First-principles data

Calculations on trigonal Ag2CoCuIn2 in P3m1 with GGA-PBEsol yield a magnetic moment of 0.13 μB per atom.
With GGA-PBEsol, we obtain for rhombohedral Co3CuTaV in R3m a lowest optical phonon at the zone centre (negative if imaginary) of -85.42 cm⁻¹.
Calculations on monoclinic Al2As2InSb in Cm with HSE yield a formation energy of -0.43 eV per atom.
Calculations on tetragonal FeMnZn2 in I4/mmm (at 3 GPa) with SevenNet-l3i5 (machine-learned potential) yield a bulk modulus of 163 GPa.
With GGA-PBEsol, we obtain for orthorhombic bismuth oxysulphide in Pnnm (+1.5% biaxial strain in the (100) plane) a calculated band gap of 0.76 eV.
Calculations on trigonal Be4Cd2Se3Te3 in P3m1 with MS-B86bl yield a volume of 23.9 Å³ per atom.
Calculations on Nb3ZrBi2P2 in P3m1 with GGA-PBEsol yield a density of states within about 0.2 eV of the Fermi level of 0.563 states/eV per atom, a shear modulus (Hill average) of 58.12 GPa, a Young's modulus (Hill average) of 152.1 GPa, an elastic constant C11 of 187.2 GPa, an elastic constant C12 of 90.49 GPa and an elastic constant C13 of 115.2 GPa.
Calculations on YLuCu2In4 in Amm2 with r²SCAN yield a formation energy of -0.41 eV per atom.
Calculations on ZnTe in R3m with AM05 yield a calculated smallest direct gap of 1.124 eV. In experiments on ZnTe (F-43m), the band gap is 2.26 eV.
Calculations on orthorhombic B4NbTa in Immm with HSE yield a density of states within about 0.4 eV of the Fermi level of 0.268 states/eV per atom.
With PET-OMat-S (machine-learned potential), we obtain for hexagonal Al3C3Sc in P6_3/mmc a volume of 11.7 Å³ per atom. In the lab, it shows a volume of 11.68 Å³/atom (diffraction).
With PET-OMat-S+D3(BJ) (machine-learned potential), we obtain for monoclinic I6KTa in C2/m (remark: without LO-TO splitting) a highest zone-center phonon of 162 cm⁻¹.
Calculations on monoclinic O6TeW in P2/m with r²SCAN (remark: doubtful) yield a hole mass (harmonic mean over directions) of 1.602 m_e.
With HSE, we obtain for rhombohedral Sb8Se9 in R-3m (+2% biaxial strain in the (0001) plane, other dimensions held) a calculated band gap of 0.00 eV.
With r²SCAN, we obtain for orthorhombic CoIr4Y in Cmmm a density of states within about 0.2 eV of the Fermi level of 1.248 states/eV per atom.
With r²SCAN, we obtain for tetragonal Al3NbRu2 in P4/mmm an elastic constant C33 of 271.5 GPa, an elastic constant C44 of 125.0 GPa, a Poisson's ratio (Hill average) of 0.261, a longitudinal speed of sound in a polycrystal of 6.785 km/s, a transverse speed of sound in a polycrystal of 3.856 km/s and an elastic Debye temperature of 524.6 K.